First-principles data

## ordered ZnTe0.25Se0.75 in P-43m, no. 215
HSE06+D3 results
net spin moment: 0.00 μB per atom

## Pd7Au4Cd in P-1, no. 2
DFT (r2SCAN) results
crystallographic density Dx: 14.17 g/cm³
energy above the lowest-energy combination of other phases: -2 meV atom⁻¹
atomization energy per atom: 3.80 eV per atom
total density of states (TDOS) at EF: 0.52 per eV per atom

## Sr2GeO4 in Pna21, no. 33
hybrid DFT (HSE06) results
calculated direct gap Eg^dir: 5.44 eV
crystallographic density Dx: 4.93 g/cm³
energy above the lowest-energy combination of other phases: -44 meV atom⁻¹

## α-ThSi2(110) slab
DFT (r2SCAN) results
vacuum work function: 3.72 eV

## ZrPt(111) slab in Cmcm, no. 63
DFT (r2SCAN) results
vacuum work function: 3.95 eV

## NiV2O6 in C2/m, no. 12
r2SCAN+U results
crystallographic density Dx: 4.29 g/cm³
energy above the lowest-energy combination of other phases: 11 meV atom⁻¹

## CuBe2GaTe4 in I-4, no. 82
DFT (r2SCAN) results
crystallographic density Dx: 5.53 g/cm³
energy above the lowest-energy combination of other phases: 14 meV atom⁻¹
atomization energy per atom: 3.32 eV per atom

## Fe3PdSb8 in P2/m
DFT (r2SCAN) results
formation energy from the elements: -0.04 eV per atom

## Cs2SnAs2 in Ibam, no. 72
an optimally tuned hybrid (PBE-based, with a spin-orbit correction) results
calculated difference between the minimum direct gap and the fundamental gap with the optimally tuned hybrid functional: 0.31 eV

## MgHg2Cd2Te5 in I-4m2, interstitial Ag
r2SCAN+rVV10 results
partial atomic volume of a single added Ag atom: 25.0 Å³
ΔM_tot of the cell on adding one Ag atom: 0.00 μB

## Ca2Mn3O8 in C2/m, no. 12
DFT (r2SCAN) results
crystallographic density Dx: 4.16 g/cm³
energy above the lowest-energy combination of other phases: -43 meV atom⁻¹
atomization energy per atom: 5.34 eV per atom

## orthorhombic ZnGeN2, atoms: as cut
DD-RSH-CAM results
calculated band gap energy Eg from DD-RSH-CAM: 3.81 eV
measured: band gap = 3.4 eV (vapor-liquid-solid grown, photoluminescence)

## K2Mn3F8 in Cmmm, no. 65
r2SCAN+U results
net spin moment: 0.00 μB per atom

## Ba6ThO8 in Fm-3m, no. 225
hybrid DFT (HSE06) results
calculated direct gap Eg^dir: 4.07 eV
calculated band gap with SOC: 3.83 eV
crystallographic density Dx: 5.97 g/cm³
energy above the lowest-energy combination of other phases: 21 meV atom⁻¹

## Ga2Al3O8 in C2/m, (111) surface
DFT (r2SCAN) results
ΔE_ads of undissociated CH4 at the r²SCAN level: -0.11 eV

## ScTi2O5 in Cc
r2SCAN+U results
net spin moment: 0.12 μB per atom

## CsAuTe2Se in C2/c, no. 15
r2SCAN+rVV10 results
net spin moment: 0.00 μB per atom

## Tl6MgCl8 in Fm-3m
a fit to the RPA's screening (on r2SCAN's bands) results
inverse range of the dielectric screening: 1.14 Å⁻¹

## Hf2TcPd in Fm-3m, no. 225
DFT (r2SCAN) results
formation energy from the elements: -0.63 eV per atom

## AgV4O10 in Cm, no. 8
DFT (r2SCAN) results
bulk modulus B: 84 GPa

## Eu2Ge in Pnma, no. 62
DFT (r2SCAN) results
net spin moment: 4.67 μB per atom

## Y2O2Te in I4/mmm
DFT (r2SCAN) results
ion-clamped dielectric constant (r²SCAN): 6.30

## AgNi(CN)4 in Cmcm, no. 63
hybrid DFT (HSE06) results
calculated direct gap Eg^dir: 2.39 eV
calculated band gap with SOC: 2.39 eV

## ScZr3N4(201) slab in Cmmm, no. 65
DFT (r2SCAN) results
surface energy σ: 1.57 J/m^2

## NiPt8 in I4/mmm, (411) surface
DFT (r2SCAN) results
vacuum work function: 5.42 eV

## GeI2F2 in C2/c, no. 15
r2SCAN+rVV10 results
rigidity modulus: 6 GPa
Young's modulus (Y): 16 GPa

## ordered K1.5Na0.5Se in P21/m, no. 11
G0W0 with spin-orbit coupling results
calculated energy gap: 3.96 eV

## Co5Al4Ge(001) slab in P4/mmm, no. 123
learned potential, on a structure that it relaxed and DFT didn't results
ΔE_H* (MLFF energy and relaxation, not DFT-relaxed): -0.01 eV

## AgGa2AsSe2 in I-4m2, no. 119
the study of doping limits (r2SCAN, against HSE06's band edges) results
n-type doping limit below the conduction band minimum: 0.11 eV
lowest Fermi level attainable by p-type doping, referenced to the VBM: 0.09 eV

## Nb4AlC3 in P63/mmc, neutral Al vacancy
DFT (r2SCAN) results
vacancy-induced change in total magnetic moment: 0.00 μB

## AgBi7Ge8Te20 in P1, no. 1
r2SCAN+rVV10 results
calculated energy gap: 0.00 eV

## Y3Cu3Sb4 in I-43d, no. 220, temperature: 300
r2SCAN+rVV10 results
κL,c(300 K) from DFT (r2SCAN) + phonon BTE: 2.82 W m-1 K-1
measured: thermal conductivity = 3.8 W/(m K) (300 K, less the electrons' part)